First-principles data

TaTiSi$_{2}$ (space group Cmmm) by RPBE => volume 15.7 Å³ per atom
NbAsI (space group P-6m2) by rev-vdW-DF2 => volume 23.5 Å³ per atom
L12 Pt$_{3}$Sn (space group Pm-3m) by revPBE => volume 16.9 Å³ per atom; vs lab value: volume = 16.00 Å³/atom (diffraction)
Cu$_{7}$Al (space group R-3m), under biaxial strain of -0.8% in the (11-20) plane by GFN1-xTB (tight binding) => volume 14.8 Å³ per atom
MgZn$_{7}$O$_{8}$ (space group P3m1), under biaxial strain of -3% in the (0001) plane by PET-OMAD-S (machine-learned potential) => volume 11.5 Å³ per atom
LiTiWO$_{5}$ (space group Amm2), under uniaxial strain of +1.5% in the [001] direction by PBEsol => volume 11.7 Å³ per atom
PdTe2 (space group Pa-3) by PBEsol => volume 23.7 Å³ per atom; vs lab value: PdTe2 (P-3m1): volume = 23.90 Å³/atom (113 K, diffraction)
wurtzite CdS (space group P63mc) by AM05 => volume 25.1 Å³ per atom; vs lab value: volume = 25.12 Å³/atom (diffraction)
Cd$_{2}$ZnTe$_{3}$ (space group Imm2), under uniaxial strain of -0.75% in the [001] direction by bond-order (force field) => volume 31.6 Å³ per atom
WTiO4 (space group I-4m2), +2% biaxial strain in the (001) plane by PBEsol+U => volume 11.4 Å³ per atom
rock-salt InP (space group Fm-3m) by PBEsol => volume 20.3 Å³ per atom; vs lab value: InP (F-43m): volume = 25.27 Å³/atom (diffraction)
rock salt ScSb by PBEsol => volume 24.5 Å³ per atom; vs lab value: volume = 24.87 Å³/atom (diffraction)
CuAlAsCl (space group R3m), -2.4% biaxial strain in the (0001) plane by vdW-DF-cx => volume 21.3 Å³ per atom
Sn$_{2}$MgO$_{3}$ (space group P4/nmm), under biaxial strain of -2.25% in the (001) plane by rev-vdW-DF2 => volume 17.2 Å³ per atom
Zn$_{2}$SSe (space group Cm), under biaxial strain of -0.5% in the (100) plane by MACE-MPA-0 (machine-learned potential) => volume 21.8 Å³ per atom
alpha-LiAlO$_{2}$, under uniaxial strain of +1.6% in the [1-100] direction by CHGNet 0.3.0+D3(BJ) (machine-learned potential) => volume 8.1 Å³ per atom; vs lab value: unstrained LiAlO2 (P41212): volume = 10.52 Å³/atom (diffraction)
Ruddlesden–Popper Sr$_{4}$Ti$_{3}$O$_{10}$ by r2SCAN => volume 12.6 Å³ per atom
theta-CuGa$_{2}$, under uniaxial strain of +1.5% in the [110] direction by PBE => volume 16.1 Å³ per atom; vs lab value: unstrained CuGa2 (P4/mmm): volume = 15.59 Å³/atom (diffraction)
TiSi$_{2}$O$_{6}$ (space group C222) by PET-OMAD-S (machine-learned potential) => volume 15.7 Å³ per atom
B2 ScAg (space group Pm-3m) by SevenNet-0 (machine-learned potential) => volume 20.5 Å³ per atom; vs lab value: volume = 19.86 Å³/atom (diffraction)
SnSi3 (space group P-4m2) by LDA => volume 22.7 Å³ per atom
W$_{2}$MoS$_{3}$Se$_{3}$ (space group Cm), under biaxial strain of +0.8% in the (001) plane by optB88-vdW => volume 20.4 Å³ per atom
Pb$_{3}$SSe$_{2}$ (space group P-3m1) by optB86b-vdW => volume 28.2 Å³ per atom
TaNb$_{7}$C$_{8}$ (space group P2/m), under biaxial strain of +1% in the (001) plane by PET-OMat-S (machine-learned potential) => volume 11.5 Å³ per atom